First-principles data

We ran PBEsol on the V_Mg⁰ defect (site 1 of 2) in Mg2GeSiN4 (P2_1) (32-atom cell) and found that its net spin moment of the cell is 2 μB and its largest spin moment on one atom is 0.296 μB.
We ran PBE+D3 on the V_Sn⁰ defect (next to 6 Se) in SnSSe (P3m1) (24-atom cell, from the pure elements) (remark: doubtful: it includes the strain energy of another functional's geometry) and found that its defect formation energy is 2.56 eV.
When a two-dimensional crystal of skippenite (Bi2Se2Te) (R-3m) (3 layers) is calculated with LDA (VWN), the calculated band gap is 0.55 eV. As measured, bulk Bi2Se2Te (alloy, R-3m) has a band gap of 0.25 eV (ARPES at 10-80 K).
When TiMoS2Te2 (P-6m2) is calculated with LDA, the density of states within about 0.4 eV of the Fermi level is 0.600 states/eV per atom and the largest spin moment on one atom is 0.000 μB.
We ran PET-OMat-S (machine-learned potential) on a (11-20) slab of MoRuN2 (P6_3/mmc) (7.1 Å film) and found that its surface energy is 1.64 J/m².
We ran MACE-MPA-0 (machine-learned potential) on MgZnO2 (R3m) and found that its volume is 12.3 Å³ per atom.
We ran PBE on a (100) slab of ordered ZnSe0.8Te0.2 (I-4m2) (8.3 Å film) and found that its ionization potential is 5.38 eV.
When a (10-10)-oriented film of Hf (about 11 Å thick, with Ta for the outermost Hf) is calculated with PBE, the density of states within about 0.2 eV of the Fermi level is 1.462 states/eV per atom.